We ran DFT (r2SCAN) on L21 Co2MnSi and found that its spin moment per Co atom is 1.08 μ_B and its spin moment per Mn atom is 3.08 μ_B. As measured, it has an ordered moment of 0.75 μB (Heusler, for Co) and an ordered moment of 3.57 μB (Heusler, for Mn).

When orthorhombic CoP is calculated with rev-vdW-DF2, the spin moment per Co atom is 0.00 μ_B.

When LaCoGe3 (space group I4mm, tetragonal) is calculated with BLYP, the spin moment per Co atom is 0.00 μ_B.

When Co3O4 (space group Fd-3m) is calculated with PBE0, the spin moment per Co atom is 2.48 μ_B. Experimentally, it has an ordered moment of 3.4 μB (spinel, for Co, neutron diffraction).

When Co2Al5 (space group P6_3/mmc, hexagonal) is calculated with DFT-PBE, the spin moment per Co atom is 0.00 μ_B.

We ran PBE0 on Heusler Co2TiAl (space group Fm-3m, cubic) and found that its spin moment per Co atom is 1.55 μ_B. In experiments on it, the ordered moment is 0.35 μB (for Co).

When YCo3B2 (space group P6/mmm, hexagonal) is calculated with B3LYP, the spin moment per Co atom is 0.96 μ_B.

We ran BLYP on cubic CoSe2 (space group Pa-3, cubic) and found that its spin moment per Co atom is 0.97 μ_B.

When Ba2CoWO6 (space group Fm-3m) is calculated with revPBE, the spin moment per Co atom is 2.53 μ_B. Experiment gives Ba2CoWO6 (Fm-3m) an ordered moment of 2 μB (cubic double perovskite, rock-salt ordered, powder, for Co, 2 K, neutron diffraction).

We ran optB88-vdW on LuCo3B2 (space group P6/mmm, hexagonal) and found that its spin moment per Co atom is 0.00 μ_B.

When Co2TiSi (space group Fm-3m, cubic) is calculated with r2SCAN+rVV10, the spin moment per Co atom is 1.17 μ_B and the spin moment per Ti atom is 0.12 μ_B.

When CoPS3 (space group C2/m) is calculated with B3LYP (remark: it relaxed far from the starting structure), the spin moment per Co atom is 2.57 μ_B. As measured, it has an ordered moment of 3.4 μB (monoclinic layered van der Waals, for Co, neutron diffraction).

When CdI2-type CoBr2 is calculated with hybrid DFT (HSE06), the spin moment per Co atom is 2.68 μ_B. When it is measured, the ordered moment is 2.8 μB (hexagonal, for Co, neutron diffraction).

We ran DFT (LDA) on trirutile CoSb2O6 and found that its spin moment per Co atom is 2.39 μ_B. In experiments on it, the ordered moment is 3.3 μB (for Co, give or take 0.2, extrapolated to 0 K, by neutron diffraction).

When Co2FeGa (space group Fm-3m, cubic) is calculated with vdW-DF3-opt2, the spin moment per Co atom is 1.20 μ_B and the spin moment per Fe atom is 2.75 μ_B.

When brownmillerite Sr2Co2O5 (space group Ima2, orthorhombic) is calculated with r2SCAN0, the spin moment per Co atom is 3.02 μ_B and the spin moment per O atom is 0.28 μ_B. Experiment gives it an ordered moment of 3.12 μB (for Co, give or take 0.13, the larger of two, on the octahedral site, at 10 K, by neutron diffraction, on a powder).

We ran rVV10 on cochromite (CoCr2O4) and found that its spin moment per Co atom is 2.23 μ_B and its spin moment per Cr atom is 2.31 μ_B.

We ran hybrid DFT (HSE06) on CoGa3 (space group P4_2/mnm, tetragonal) and found that its spin moment per Co atom is 0.00 μ_B.

When Co2Si (space group Pnma, orthorhombic) is calculated with BEEF-vdW, the spin moment per Co atom is 0.71 μ_B.